First-principles data

LuRhCo in Imma, orthorhombic by r2SCAN => electronic density of states near the Fermi level (within about 0.2 eV) 0.591 states/eV per atom, near-E_F spin polarization -29.70 %, maximum spin magnetic moment on a single atom 1.692 μB
CoCu2Al3 in Fmm2 by PBEsol => V/N 13.3 Å³/atom
YTaBr7Cl in P1, triclinic by PET-OMat-S+D3(BJ) (machine-learned potential) => V/N 32.1 Å³/atom
TaNbC2 in P-6 by PBE => lattice constant a 5.309 Å, unit cell dimension c 6.030 Å, density 10.08 g/cm^3, mean nearest-neighbor separation 2.167 Å, distance from carbon to the closest atom in its first coordination shell 2.145 Å, longest C–neighbour distance in the first coordination sphere 2.223 Å
MnAsTe3 in C2/m, on the lattice of MnPTe3 by rev-vdW-DF2 => electronic density of states near the Fermi level (within about 0.2 eV) 0.474 states/eV per atom, maximum spin magnetic moment on a single atom 2.566 μB
TaWMo in Fmm2, orthorhombic, (001) biaxial strain, ε = +3% by PBE => V/N 17.2 Å³/atom
ZnSn2GeO4 in Cm, monoclinic, at 8 gigapascals by GW (G0W0@PBEsol) => computed minimum direct energy gap 1.845 eV
Sn2SSe, sheet by PBEsol => ionization energy 4.36 eV
Ni4HCl in P-1, triclinic, using the V4HCl cell parameters by revPBE => magnetization M 0.46 μB per atom
ordered Hf0.25Zr0.75O2 in P-4m2, tetragonal, (001) biaxial strain, ε = +1.5% by HSE06@PBE => computed band gap 5.85 eV
SrPt3O6 in Cmmm, orthorhombic by LAK (remark: doubtful: the gap is so narrow that the bands may be crossed or inverted) => computed minimum direct energy gap 0.145 eV
Ba2TiSnO6 in Fm-3m, cubic, (001) biaxial strain, ε = +1.6% by PBE0 => computed band gap 5.12 eV
beta-mercury sulfide by TPSS => V/N 27.1 Å³/atom [measured: volume 25.05 Å³/atom (diffraction)]
VReTe4, sheet by LDA => EA 4.34 eV
PtAg in P63/mmc, hexagonal by PBE (remark: doubtful) => electronic density of states near the Fermi level (within about 0.2 eV) 0.390 states/eV per atom
TaZrTi2N4 in C2/m, monoclinic by PBEsol => electronic density of states near the Fermi level (within about 0.2 eV) 0.404 states/eV per atom
La2AgInSb4 in P-4m2, tetragonal by revPBE => electronic density of states near the Fermi level (within about 0.2 eV) 0.409 states/eV per atom
Ti4C3N in Pm-3m, cubic, +3% uniaxial deformation along [001], cell otherwise fixed by PBEsol => computed band gap 0.00 eV
TaSeS, sheet by PBE => mean nearest-neighbor separation 2.523 Å, thickness excluding van der Waals radii 3.484 Å, lattice constant a 5.888 Å, average distance from the Ta site to its 6 nearest neighbors 2.549 Å
MnAs2PO9 in C2/c, monoclinic by PBE+U => ΔE_f -1.93 eV per atom
β-germanium nitride in P63/m, hexagonal, P63/m before relaxation by PET-MAD-S 1.6+D3(BJ) (machine-learned potential) => ΔE_f -0.24 eV per atom [measured: Ge3N4 (phase not stated): formation enthalpy -65.3 kJ/mol (298 K)]
ordered Ge0.75Sn0.25 in P-4m2, tetragonal by PBEsol (remark: without LO-TO splitting) => top zone-centre optical mode 262 1/cm
lanthanum scandate in R-3c, rhombohedral, using the LaLuO3 cell parameters by LDA => electron effective mass m* 1.14 m0
Cd2ZnF6 in Immm, orthorhombic, at 12 gigapascals by PBEsol (remark: doubtful) => hole effective mass (harmonic mean over directions) 3.456 m0